Computed values

Compound & Symmetry & System & Functional & Remark & Calculated VBM–CBM gap [eV] & measured \\
\hline
tetragonal germanium monophosphide & - & (110) facet, 10.0 Å thick & DFT-PBEsol & - & 0.00 & bulk GeP (C2/m): band gap = 0.9 eV \\
rhombohedral BaLaTe$_{2}$ & R-3m, no. 166 & (10-10) facet, 4.0 Å thick & hybrid DFT (HSE06) & - & 0.00 & - \\
Pd$_{3}$Te$_{2}$ & - & (010) slab, ≈11 Å thick, Te → S substitution at the outermost Te sites & HSE03 & - & 0.00 & - \\
rhombohedral YHfP$_{2}$ & R-3m, no. 166 & (11-20) facet, 3.8 Å thick & DFT (LDA) & - & 0.00 & - \\
rhombohedral Ca$_{3}$Ni$_{7}$Si$_{2}$ & R-3m, no. 166 & - & LAK & - & 0.00 & - \\
rhombohedral NaZrS$_{2}$ & R-3m, no. 166 & (11-20) facet, 9.1 Å thick & DFT-PBEsol & - & 0.00 & - \\
tetragonal V$_{4}$Ru$_{3}$Co & P4/mmm, no. 123 & (110) facet, 8.4 Å thick & DFT-PBEsol & - & 0.00 & - \\
trigonal Mg$_{2}$ScPd$_{2}$ & P-3m1, no. 164 & - & DFT (r2SCAN) & - & 0.00 & - \\
tetragonal Ti$_{2}$RhPtAg$_{2}$Al$_{2}$ & P-4m2, no. 115 & - & r2SCAN-L & - & 0.00 & - \\
rhombohedral TiCuAl$_{2}$ & R-3m, no. 166 & (11-20) facet, 5.6 Å thick & hybrid DFT (HSE06) & - & 0.00 & - \\
cubic trichromium silicide & Pm-3n, no. 223 & - & HISS & - & 0.00 & band gap = 0 eV (A15, metallic, no gap) \\
Sn2Ge3STe4 & Cm & - & mBJ & - & 0.76 & - \\
rhombohedral WCo & R-3m, no. 166 & (10-10) facet, 5.4 Å thick & hybrid DFT (HSE06) & - & 0.00 & - \\
TaMoFe$_{4}$ & - & (10-10) slab, ≈8 Å thick, Fe → Mn substitution at the outermost Fe sites & DFT (r2SCAN) & doubtful & 0.00 & - \\
tetragonal SrIrCoB$_{2}$ & I-4m2, no. 119 & (100) facet, 5.6 Å thick & DFT (LDA) & - & 0.00 & - \\
orthorhombic MgZn$_{2}$S$_{2}$Te & Imm2, no. 44 & (100) facet, 10.0 Å thick & TASK & - & 3.01 & - \\
orthorhombic Ti$_{4}$AlCNO & Imm2, no. 44 & - & hybrid DFT (HSE06) & - & 0.00 & - \\
Ca$_{2}$AgIn & - & (100) slab, film thickness ~10 Å, {110}-oriented with respect to the parent cubic axes, La in place of the outermost Ca & DFT (r2SCAN) & - & 0.00 & - \\
rhombohedral RaPtBr$_{6}$ & R-3m, no. 166 & - & DFT (r2SCAN) & - & 1.04 & - \\
tetragonal YbCu$_{2}$Si$_{2}$ & I4/mmm, no. 139 & (100) facet, 3.9 Å thick & HISS & - & 0.00 & bulk YbCu2Si2 (I4/mmm): band gap = 0 eV (a metal, no gap) \\
trigonal MnHfSb$_{2}$ & P-3m1, no. 164 & (10-10) facet, 13.7 Å thick & HSE12 & - & 0.00 & - \\
Ti2Pt2Pd & P4/mbm & (100) surface, 3.6 Å film & DFT (LDA) & - & 0.00 & - \\
rhombohedral LuWN$_{3}$ & R3c, no. 161 & - & DSH & - & 2.48 & - \\
Pb3SSe2 & C2/c & (010) surface, 6.4 Å film & r2SCAN+rVV10 & - & 0.00 & - \\